DFT results

Crystal, Symmetry, System, Theory, Remark, Result, experimental value
CoGa2Al6(010), "Immm, no. 71", 11.9 Å thick layer, HSE06, doubtful: it includes the strain energy of another functional's geometry, surface energy σ 1.26 J m⁻², -
Ti2NbSn, "Ama2, no. 40", "neutral Ti vacancy (site 1 of 2), 32-atom supercell, elemental reference states", PBEsol, -, formation energy E_f 1.92 eV, -
lanthanum titanium trioxide, "C2/m, no. 12", -, optB86b-vdW, doubtful: it includes the strain energy of another functional's geometry, E_form -3.43 eV per atom, -
ordered Cs0.5Rb0.5NaZnS2, "C2, no. 5", -, HSE06, -, excess enthalpy over a mechanical mixture of C2/c CsNaZnS2 and C2/c RbNaZnS2 2.295 meV/atom, -
In2GaTe2Se(100), "I4mm, no. 107", 4.2 Å thick layer, r²SCAN+D4, -, work function Φ 4.99 eV, -
digallium tetraiodide, "C2, no. 5", -, PET-OMat-S (machine-learned potential), -, volume per atom 47.3 Å³/atom, GaI2 (R3c): volume 39.97 Å³/atom (diffraction)
β-niobium hemicarbide, "P-31m, no. 162", "substitutional Hf impurity at the Nb site, 1 out of 18", MS1, -, D(E) averaged from about 0.4 eV below to about 0.4 eV above E_F 0.494 states/eV per atom, -
Mg2CuInS4, I-42m, "(100) surface, 14.0 Å film", PBEsol, -, ionization energy 5.01 eV, -